- zinc-blende CdSe (space group F-43m): DFT (LDA) bulk modulus B$_0$ 60 GPa; vs measured: CdSe (P63mc): bulk modulus = 53 GPa
- Fe3Pd2Ni (space group Imma), -0.8% biaxial strain in the (001) plane: DFT-PBEsol a-axis length 3.625 Å, cell length b 7.302 Å, length of lattice vector c 11.20 Å, mass density 9.840 g/cc, mean nearest-neighbor separation 2.530 Å, shortest Fe–neighbor distance in the first coordination shell 2.488 Å
- InGa3Al3As7 (space group R3m), on the lattice of InGa3Al3P7: hybrid DFT (HSE06) computed electronic band gap 1.41 eV
- Al$_2$Au$_2$S$_3$Te (space group C2): DFT-PBEsol (remark: doubtful: two programs disagree under PBEsol) average electron effective mass 0.29 mₑ
- Ru$_6$Sc$_2$C (space group Fm$\bar{3}$m): AM05 D(E) averaged from about 0.2 eV below to about 0.2 eV above E$_F$ 1.448 states/eV per atom
- famatinite-type GaIn$_3$As$_4$, uniaxial strain ∥ [001]: -3%: DFT (r2SCAN) computed electronic band gap 0.17 eV; vs measured: unstrained GaIn3As4 (alloy, F-43m): band gap = 0.57 eV (13 K, photoluminescence)
- CdBaO$_2$ (space group P3$_1$21): SevenNet-0 (machine-learned potential) (remark: without LO-TO splitting) highest phonon wavenumber at q = 0 (without LO–TO splitting) 483 cm⁻¹
- SiGe (space group P3m1): GW (G₀W₀@HSE06) computed minimum direct band gap 1.571 eV
- Ni$_3$CoGeSi$_3$ (space group R3), (0001) biaxial strain, ε = +3%: r2SCAN+rVV10 D(E) averaged from about 0.2 eV below to about 0.2 eV above E$_F$ 0.313 states/eV per atom, strain energy E$_s$ 18.24 meV/atom, average of the two in-plane principal stresses (tension taken as positive) 8.093 GPa
- Zn4SSe2Te (space group I-42m): DFT-PBEsol volume per atom 22.8 Å³/atom
- MgBe3Se4 (space group P-43m), +1.5% biaxial strain in the (001) plane: hybrid DFT (HSE06) computed minimum direct band gap 3.488 eV, m$_h$* (harmonic average over directions) 0.472 mₑ, strain energy E$_s$ 3.030 meV/atom, average of the two in-plane principal stresses (tension taken as positive) 1.583 GPa
- Ti$_5$Sc$_3$N$_8$ (space group R$\bar{3}$m): AM05 D(E) averaged from about 0.4 eV below to about 0.4 eV above E$_F$ 0.359 states/eV per atom